Simulation summary

Compound, Space group, Case, Functional, Volume per atom [Å³/atom], measured
Ga2AlAs3, "Imm2, No. 44", -, GFN1-xTB (tight binding), 23, -
high quartz (silicon dioxide), -, -1.2% uniaxial strain parallel to [1-100], PBE, 14, unstrained SiO2 (P6222): volume = 13.23 Å³/atom (diffraction)